tetragonal ordered LiBa0.5Sr0.5H3 in #123; DFT-r2SCAN; density 3.43 g/cm3; decomposition energy (negative if stable) 4 meV/atom; cohesive energy per atom 2.71 eV per atom
monoclinic platinum telluride Pt2Te3 in #11; optB86b-vdW; magnetic moment 0.00 μB per atom
monoclinic Ba9P4Br6 in #12; DFT-r2SCAN; bulk modulus K 22 GPa
monoclinic tantalum nickel beryllium silicide Ta3Ni4Be3Si2 in #12; DFT-r2SCAN; magnetic moment 0.00 μB per atom
trigonal VBrCl in #156; r2SCAN+rVV10; density 3.99 g/cm3; decomposition energy (negative if stable) 9 meV/atom; cohesive energy per atom 4.09 eV per atom
hexagonal Ba-Pt compound BaPt2 in #191; DFT-PBE; calculated band gap Eg 0.00 eV
rhombohedral radium iron oxide RaFeO3 in #166; r2SCAN+U; formation energy -2.12 eV per atom
K2PbCr2O8 in R-3m; DFT-r2SCAN; calculated Eg^dir 2.77 eV
orthorhombic ordered K0.5Na0.5BO2 in #31; DD-r2SCANH; calculated band gap Eg 8.48 eV
MnO in P63/mmc; PBE+U; calculated Eg^dir 1.57 eV
LiMn2O4 in Imma; r2SCAN+rVV10; atomic volume 9.8 Å3/atom [measured: LiMn2O4 (Fd-3m): volume = 9.98 Å³/atom (diffraction)]
tetragonal gadolinium rhodium palladium phosphide Gd2Rh2Pd2P3 in #119; DFT-r2SCAN; magnetic moment 1.55 μB per atom
hexagonal titanium zinc carbide Ti2ZnC in #194; DFT-r2SCAN; density 5.25 g/cm3; cohesive energy per atom 5.23 eV per atom; DOS at the Fermi level 0.51 per eV per atom
trigonal Bi2SeS2 in #164; DFT-r2SCAN; formation energy -0.39 eV per atom
orthorhombic potassium copper sulfide KCu4S4 in #44; DFT-r2SCAN; magnetic moment 0.00 μB per atom
tetragonal tantalum sulfide Ta7S in #129, NSP calculation; r2SCAN+rVV10; formation energy -0.27 eV per atom
monoclinic manganese iron arsenide MnFe3As4 in #11; DFT-r2SCAN; formation energy -0.15 eV per atom
rhombohedral potassium calcium bismuth iodide KCaBiI6 in #146; vdW-DF-cx; calculated Eg^dir 2.95 eV
orthorhombic Fe2W3O12; r2SCAN+U; maximum magnetic moment on an individual atom 4.05 μ_B; saturation magnetisation μ_0M_s 0.00 T; magnetic energy difference ΔE = E_other − EFM (lowest-energy other order) -5 meV per magnetic atom
triclinic cesium rubidium potassium arsenide CsRbKAs7 in #1; DFT-r2SCAN; atomic volume 37.4 Å3/atom
Ca2NI in P63/mmc; r2SCAN+rVV10; density 4.09 g/cm3; cohesive energy per atom 4.10 eV per atom
hexagonal TlSrIO6 in #188; DFT-HSE06; calculated band gap Eg 3.14 eV
tetragonal PbThOSe2 in #129; r2SCAN+rVV10; density 9.02 g/cm3; decomposition energy (negative if stable) 74 meV/atom; cohesive energy per atom 5.70 eV per atom
rhombohedral NaPS3 in #148; DFT-HSE06; calculated Eg^dir 1.89 eV; density 2.58 g/cm3; decomposition energy (negative if stable) 288 meV/atom